Calculated properties

Calculations on orthorhombic TbCoO3 with PBEsol yield a unit cell dimension a of 5.534 angstrom, a b of 7.228 angstrom, a length of lattice vector c of 5.080 angstrom, a theoretical density of 8.690 g/cm3, an average distance from each atom to its closest neighbor of 1.983 angstrom and a shortest nearest-neighbor distance of 1.894 angstrom. In experiments on it, a = 5.389, b = 7.405, c = 5.203 Å (0.25 K, neutron powder diffraction, on the paper's own axes). With r2SCAN, we obtain for the monoclinic PbBiO2F(001) surface (P2_1/m) (film thickness 14.4 Å) a specific surface energy of 0.47 J/m^2. With optB88-vdW, we obtain for Li substituting for B in CuBS2 (I-42d) (1 in 10) (remark: doubtful: it includes the strain energy of another functional's geometry) a ΔE_sub of -0.36 eV. Calculations on the hexagonal ZrO(10-10) surface (P-62m) (film thickness 16.7 Å) with PBEsol yield a vacuum work function of 3.60 eV. Calculations on monoclinic Sr4Ni2AgAuAl8 (Cm) with vdW-DF2 (remark: doubtful: it includes the strain energy of another functional's geometry) yield a formation enthalpy of -0.46 eV atom⁻¹. With PBEsol, we obtain for cubic CuInSn (F-43m) an electronic density of states near the Fermi level (within about 0.4 eV) of 0.350 states/eV per atom. With r2SCAN, we obtain for substitutional Ti on the Hf site in cubic Hf2C (Fd-3m) (1 in every 32 substituted) a unit cell dimension a of 9.227 angstrom, an average nearest-neighbor distance at the 3-coordinate dopant site of 2.155 angstrom and a ΔV/V (per-atom volumes) of -0.527 %. With r²SCAN+D3(BJ)-ATM, we obtain for the tetragonal Y3ScAg2(101) surface (P4/mmm) (film thickness 17.0 Å) a vacuum work function of 3.42 eV. With MACE-MPA-0 (machine-learned potential), we obtain for tetragonal Hf4CoP (P4/mcc) a V/N of 17.9 Å3/atom. Calculations on LaScV2O8 (I-4m2) with HSE06 yield a computed VBM–CBM gap of 4.36 eV. With r2SCAN, we obtain for substitutional Cr on the Mn site (next to 4 Mn and 4 Sn) in cubic Mn2CoSn (F-43m) (1 in every 16 substituted) (remark: doubtful: the run may have ended in a false, metastable or unconverged electronic or spin state) a ΔE_sub of 0.49 eV. With r2SCAN, we obtain for a neutral Zn monovacancy (9-fold site) in hexagonal BaMg6Zn4 (P-6m2) (33-atom host supercell) a mean outward displacement of first-shell atoms from the defect site of -0.015 angstrom and a displacement d_max of the most displaced host atom of 0.192 angstrom. With optB88-vdW, we obtain for tetragonal CrCo4Ga3 (P4/mmm) (remark: doubtful: the average over energy may be far from the value at the Fermi level itself, and can even change the other way) a spin polarisation of the electronic states near the Fermi level of 44.36 %. Calculations on a neutral O monovacancy (site 1 of 3) in monoclinic Na4FeO3 (Cc) (32-atom host supercell) with PBEsol (remark: doubtful: the moment doesn't fit the electron count, so bands are partly filled on this k-mesh) yield a net spin magnetic moment per cell of 15.25 μ_B and a maximum site-projected spin moment of 3.144 μ_B. Calculations on substitutional Se on the Ir site in pyrite-type IrO2 (25% Se substitution) with vdW-DF3-opt1 yield an electronic density of states near the Fermi level (within about 0.4 eV) of 0.551 states/eV per atom. With Stillinger-Weber (force field), we obtain for orthorhombic Hg6Zn5CdSe4Te8 (Fmm2) a bulk modulus B of 50 GPa. Calculations on tetragonal CuAgMnSiS4 (I-4) with r2SCAN yield a speed of sound (longitudinal, polycrystalline) of 5.117 km/s, a transverse acoustic velocity vT in polycrystalline form of 2.403 km/s and a θD^el of 297.7 K. Calculations on the (101) surface of RuNi2Al3 (P4/mmm) (5.6 Å film) with rMS-RPBEl yield an electronic density of states near the Fermi level (within about 0.2 eV) of 0.646 states/eV per atom. With r2SCAN, we obtain for the (100) surface of K2HOBr (P21/m) (12.6 Å film) an electron affinity (EA) of 0.66 eV. Calculations on substitutional Co on the Ir site (site 2 of 3) in orthorhombic La4Ir3Ga (Pmm2) (1 in every 12 substituted) with MACE-MPA-0 (machine-learned potential) yield a ΔE_sub of 1.35 eV. Calculations on a neutral Ru monovacancy in tetragonal Ru2GaP (P4/mmm) (32-atom host supercell) with r2SCAN yield a mean outward displacement of first-shell atoms from the defect site of -0.051 angstrom and a displacement d_max of the most displaced host atom of 0.148 angstrom. With HSE06, we obtain for stillwellite-type BaBPO5 a computed max. energy gap near EF of 7.570 eV and a computed HOMO-LUMO gap of 7.570 eV. With BEEF-vdW, we obtain for a neutral Ge monovacancy (site 4 of 5) in triclinic Ge5Si7C4 (P1) (32-atom host supercell) an electronic density of states near the Fermi level (within about 0.4 eV) of 0.164 states/eV per atom. Calculations on the hexagonal CaZnGe(11-20) surface (P6_3/mmc) (film thickness 8.5 Å) with HSE06 yield a computed VBM–CBM gap of 0.59 eV. With MACE-MPA-0 (machine-learned potential), we obtain for monoclinic Cd3TeSe2 (C2) a formation enthalpy of -0.46 eV atom⁻¹. Calculations on a neutral S monovacancy in rhombohedral Al2S3 (R-3) (70-atom host supercell) with HSE06 yield a computed max. energy gap near EF of 2.138 eV and a computed HOMO-LUMO gap of 2.138 eV. Experimentally, undoped Al2S3 (P61) has a band gap of 4.1 eV. With HISS, we obtain for the scheelite-type SrWO4(101) surface (film thickness 9.8 Å) a computed lowest direct bandgap of 6.842 eV. Calculations on Pd7InGe2 (I4/mmm) with mBEEF (remark: doubtful: it includes the strain energy of another functional's geometry) yield a formation enthalpy of -0.60 eV atom⁻¹. With TASK, we obtain for Na2Sb2Se3S (Pm) (remark: doubtful) a mh* (harmonic average over directions) of 0.922 m_0. With r2SCAN, we obtain for the rhombohedral SrIrCuZn(11-20) surface (R3m) (film thickness 4.3 Å) a vacuum work function of 3.72 eV. Calculations on orthorhombic Ta5W (Cmmm) with HSE06 yield an electronic density of states near the Fermi level (within about 0.2 eV) of 0.883 states/eV per atom. With r2SCAN, we obtain for a sheet of SnPtS2Se2 (remark: doubtful) an electron affinity (EA) of 4.61 eV.